Calculated properties

cubic tin dioxide (#205) | DFT-r2SCAN | atomic volume 11.1 Å^3/atom [experiment: SnO2 (P42/mnm): volume = 11.91 Å³/atom (diffraction)]
GdAgTi2O6 (#36) | DFT-r2SCAN | atomic volume 11.6 Å^3/atom
AgGa2AsS2 (#186) | DFT-r2SCAN | atomic volume 22.0 Å^3/atom
CsAg (#221) | DFT-r2SCAN | atomic volume 43.6 Å^3/atom
Fe5CoB2 (#119) | DFT-r2SCAN | atomic volume 9.9 Å^3/atom
V2Ru4CuGe (P4/mmm) | DFT-r2SCAN | atomic volume 13.1 Å^3/atom
InAlP2 (#122) | r2SCAN+rVV10 | atomic volume 22.8 Å^3/atom
PbThMo10Re2Se6S10 (#2) | DFT-r2SCAN | atomic volume 19.6 Å^3/atom
Pt3In2S2 (R-3m) | DFT-r2SCAN | atomic volume 19.4 Å^3/atom
AgHg2GaTe4 (#31) | r2SCAN+rVV10 | atomic volume 32.4 Å^3/atom
ThZr2N4 (#227) | r2SCANh | atomic volume 15.0 Å^3/atom
K2In2BiSb (Cm) | r2SCAN+rVV10 | atomic volume 33.5 Å^3/atom